Calculated properties

## PbCd₂SnS₄ (space group Pmmm, orthorhombic)
optPBE-vdW results
average DOS within approximately ±0.2 eV of the Fermi level: 0.165 states/eV per atom

## GeSiCSn (space group I2₁2₁2₁, orthorhombic), under uniaxial strain of -1% in the [010] direction
PET-MAD-S 1.6 (machine-learned potential) results
average volume per atom: 17.8 Å³/atom

## YScNb2Si2 (space group Ima2)
HSE06 results
average volume per atom: 19.6 Å³/atom

## ZrSn3Te8 (space group Cm)
rev-vdW-DF2 results
average volume per atom: 31.6 Å³/atom

## TiZr₂Cu (space group P4mm, tetragonal)
LAK results
average DOS within approximately ±0.2 eV of the Fermi level: 0.733 states/eV per atom
mean Fermi velocity ⟨vF⟩: 2.338 10⁵ m/s

## NiBeZn₂S₄ (space group I4̄2m, tetragonal)
PET-OMat-S (machine-learned potential) results
C44: 39.38 GPa
VRH Poisson's ratio: 0.333
polycrystalline longitudinal elastic wave velocity vl: 5.307 km/s
isotropic aggregate VS: 2.658 km/s
ΘD (elastic): 338.6 K

## L12 Fe₃Ge, (001) biaxial strain, ε = +1%
MACE-MPA-0 (machine-learned potential) results
average volume per atom: 12.3 Å³/atom
experimental value: unstrained Fe3Ge (P63/mmc): volume = 12.21 Å³/atom (diffraction)

## Cr₂TiW₂N₅ (space group P3m1, trigonal), (0001) biaxial strain, ε = +1%
HSE06 results
net magnetization: 0.35 μB/atom

## W (space group Pm3̄n, cubic), under uniaxial strain of -1% in the [111] direction
r²SCAN results
strain energy: 1.528 meV/atom
uniaxial stress (+ tensile, − compressive): -2.960 GPa

## CdO (space group P6₃/mmc, hexagonal)
MS0 results
reflectance at 589 nm: 18.97 %
n(589 nm): 2.388
extinction coefficient at 589 nm: 0.557
n(193 nm): 2.014
extinction coefficient at 193 nm: 0.598
experimental value: CdO (phase not stated): refractive index = 2.49 (298 K, lithium line)

## FePtNi₄ (space group C2/m, monoclinic), shear strain of +5.4% between the [001] and [010] directions
PBEsol results
average DOS within approximately ±0.2 eV of the Fermi level: 0.851 states/eV per atom
spin polarization near EF: -55.41 %
maximum spin magnetic moment on a single atom: 2.816 Bohr magnetons
strain energy: 15.06 meV/atom
σ_shear: 7.817 GPa

## SiSe₂ (space group P3̄m1, trigonal), under uniaxial strain of -3% in the [112̄0] direction
LDA results
calculated energy gap: 0.00 eV
experimental value: unstrained SiSe2 (phase not stated): band gap = 2.4 eV

## Ba₈LaYSe₁₀ (space group P4, tetragonal)
optPBE-vdW results
remark: doubtful: it includes the strain energy of another functional's geometry
formation enthalpy: -2.09 eV per atom

## Al7N2P2As3 (space group Cm)
SevenNet-0 (machine-learned potential) results
minimum optical phonon frequency ω_min at the Γ point (imaginary modes negative): 79.54 1/cm

## TaCo (space group Pm3̄m, cubic)
optB88-vdW results
remark: not the ground state
net magnetization: 0.82 μB/atom

## PdInF₆ (space group P1̄, triclinic), under uniaxial strain of +1.2% in the [100] direction
PBEsol results
calculated energy gap: 0.00 eV

## SrMnNiSi₂ (space group C2, monoclinic)
PET-OMat-S (machine-learned potential) results
remark: without LO-TO splitting
highest phonon wavenumber at q = 0 (without LO–TO splitting): 374 1/cm

## elpasolite Cs₂KGaF₆, under uniaxial strain of +1% in the [001] direction
r²SCAN results
average volume per atom: 18.2 Å³/atom

## VMo₃B₄ (space group P1̄, triclinic)
optB88-vdW results
average DOS within approximately ±0.4 eV of the Fermi level: 0.525 states/eV per atom

## Ti₄VIn₃ (space group I4/mmm, tetragonal)
optB88-vdW results
remark: doubtful: it includes the strain energy of another functional's geometry
formation enthalpy: -0.09 eV per atom

## NbNiCo₂ (space group P4/mmm, tetragonal)
PET-OMat-S (machine-learned potential) results
average volume per atom: 12.2 Å³/atom

## Pt3AgCu4 (space group Pmm2), -3% uniaxial strain along [010]
rVV10 results
average DOS within approximately ±0.2 eV of the Fermi level: 0.493 states/eV per atom

## BaPbScNbO₆ (space group R3, rhombohedral)
PBEsol results
average volume per atom: 13.6 Å³/atom

## In₂CF₂ (space group P3̄m1, trigonal)
B1WC results
calculated energy gap: 0.39 eV